Simulation summary

Compound	Symmetry	System	Method	Remark	Result	observed
YbHf6O10N2	P1	-	r²SCAN	-	bulk modulus 200 GPa	-
K2NaSc9In6Se18	Cmcm	-	r²SCAN	-	magnetic moment 0.00 μB per atom	-
LuIn3O6	R3	-	HSE	-	computed band gap 3.44 eV	-
LiCa2AlSi2	Pmc2_1	-	r²SCAN	-	density 2.26 g/cm³; energy above competing phases -44 meV/atom; cohesive energy 3.63 eV/atom; states at Fermi level 0.06 per eV per atom	-
Mg4ZnS5	I4/m	-	r²SCAN	-	formation energy -1.47 eV per atom	-
Nb3V9Au6C8	P31m	-	r²SCAN	-	formation energy -0.48 eV per atom	-
WS2	P-6m2	-	HSE06+D3	-	computed least direct gap 2.49 eV; computed band gap with spin-orbit coupling 1.62 eV; density 7.47 g/cm³; energy above competing phases 46 meV/atom	WS2 (P-6m2): optical gap = 2.0 eV (film, 1 layer, photoluminescence); WS2 (P63/mmc): smallest direct gap = 1.98 eV (300 K, A exciton transition energy, exciton binding not added); WS2 (tungstenite, hexagonal, P63/mmc): density = 7.5 g/cm³ (283 K)
LiGeIrO4	P4_122	(101) face	r²SCAN	may be polar	surface energy 1.34 J/m²	-
Ag5BiF8	I-4m2	-	r²SCAN	-	bulk modulus 80 GPa	-
(CO2)(TeF6)	R-3	-	r2SCAN+rVV10	-	volume 14.5 Å³ per atom	-
Sr3CaZrO6	R-3c	-	PBEsol ΔSCF, scaled to measurement	-	estimated energy of Ce³⁺'s lowest 4f-5d absorption 2.02 eV	-
K2CuV2O8	P2_1	-	r2SCAN+U	-	bulk modulus 31 GPa	-